Simulation summary

## WB4 in P63/mmc
r2SCAN results
B_0: 306 GPa
experiment: WB4 (hexagonal hP10, P63/mmc): bulk modulus 262.5 GPa (single crystal, 295 K, single-crystal X-ray diffraction under pressure to 54 GPa)

## spinel Ga2ZnO4, on the r2SCAN structure
G0W0 and the Bethe-Salpeter equation, for the lowest exciton, which may be dark or indirect results
remark: estimated for the indirect exciton, with the direct one at 5.00 eV
calculated optical band gap energy: 4.75 eV

## cubic Laves phase Al2Gd
PBEsol results
elastic stiffness c33: 173 GPa
elastic stiffness c44: 62.4 GPa
elastic stiffness c66: 62.4 GPa
experiment: C44 64.61 GPa (4 K, measured elastic constants)

## rhombohedral CrCuO2 in R-3m
revPBE+D3 results
E_f: -1.28 eV atom⁻¹
experiment: formation enthalpy -670.8 kJ/mol, or -1.738 eV/atom (delafossite 3R, powder, 298 K, third-law analysis of literature emf data with measured heat capacity)

## orthorhombic BaV2O8Se in Pnma
HSEsol results
E_f: -2.25 eV atom⁻¹

## thenardite (Na2SO4)
r²SCANh results
remark: of the electrons alone, at long wavelengths
index of refraction (n): 1.47
optical birefringence: 0.0145
experiment: refractive index 1.48 (at 589 nm), size of the birefringence 0.015 (thenardite, single crystal, at 589 nm)

## SnCdP2 chalcopyrite
PBE0 results
remark: of the electrons alone, at long wavelengths
index of refraction (n): 3.07
optical birefringence: 0.0353
experiment: refractive index 3.1 (chalcopyrite, at 1600 nm)

## paratellurite (TeO2)
vdW-DF-cx results
atomic volume: 14.4 Å^3/atom
experiment: volume 14.70 Å³/atom (diffraction)

## cubic perovskite CaCsCl3 in Pm-3m
PBEsol results
atomic volume: 30.6 Å^3/atom

## layered LiVO2 in R-3m
BEEF-vdW results
remark: in its own antiferromagnetic order
net magnetic moment μ: 0.00 Bohr magnetons per atom

## cubic K2HgC4N4 in Fd-3m
PBEsol results
B_0: 16 GPa

## CsSbSe2 in P21/c
HSE06 results
atomic volume: 37.6 Å^3/atom
experiment: volume 35.65 Å³/atom (diffraction)

## InAs
PBE+D3 results
unit-cell edge length a: 6.111 Å
experiment: a = 6.06 Å (cubic)

## InTe in Fm-3m
revTPSS results
remark: the same as without the splitting, since it is a metal in revTPSS
highest Γ phonon frequency (with NAC): 88.1 1/cm

## LaFe4Sb12 in Im-3
optB86b-vdW results
shear modulus (isotropic average): 59.1 GPa
aggregate Young's modulus: 146 GPa
Poisson's ratio (polycrystalline average): 0.236
elastic stiffness c11: 201 GPa
elastic stiffness c12: 37.8 GPa
elastic stiffness c13: 37.8 GPa
experiment: shear modulus 57 GPa (skutterudite, 298 K, 99% dense), Young's modulus 141 GPa (ultrasound and nanoindentation), Poisson's ratio 0.23 (skutterudite, 298 K, 99% dense)

## orthorhombic ZnSiN2 in Pna21
BLYP results
unit-cell edge length a: 5.329 Å
lattice parameter b: 6.366 Å
unit-cell parameter c: 5.115 Å
experiment: a = 5.246, b = 6.28, c = 5.022 Å (powder XRD, on the paper's own axes)

## tetragonal Fe2B in I4/mcm
rev-vdW-DF2 results
net magnetic moment μ: 1.17 Bohr magnetons per atom
experiment: saturation moment per atom 1.27 μB (0 K, absolute saturation)

## tetragonal WOCl4 in I4
revPBE+D3 results
remark: D3 may have made this false
unit-cell edge length a: 8.398 Å
unit-cell parameter c: 3.944 Å
experiment: a = 8.463, c = 3.989 Å (tetragonal, X-ray powder diffraction)

## orthorhombic ZrI3 in Pmmn
optB86b-vdW results
unit-cell edge length a: 6.488 Å
lattice parameter b: 12.594 Å
unit-cell parameter c: 7.275 Å
experiment: a = 6.679, b = 12.594, c = 7.292 Å (293 K, diffraction, on the paper's own axes)

## monoclinic CsSbS2 in P21/c, on the r2SCAN+rVV10 structure
PBE0 results
calculated direct gap E_g^dir: 3.47 eV

## tellurobismuthite (Bi2Te3)
PBE results
highest Γ phonon frequency (with NAC): 137 1/cm

## antimonselite (Sb2Se3)
HSE06 results
calculated energy gap: 1.46 eV
experiment: band gap 1.16 eV (indirect, optical absorption threshold)

## NaCrSi2O6 in C2/c
r²SCAN0 results
unit-cell edge length a: 9.536 Å
lattice parameter b: 8.667 Å
unit-cell parameter c: 5.255 Å
lattice parameter β: 107.79 degrees
experiment: a = 9.579, b = 8.722, c = 5.267 Å (single crystal, 297 K, single-crystal X-ray diffraction, on the paper's own axes)

## ZrSiO4 in I41/amd
r²SCAN, at 300 K with vibrations results
atomic volume: 11.0 Å^3/atom
experiment: volume 10.90 Å³/atom (diffraction)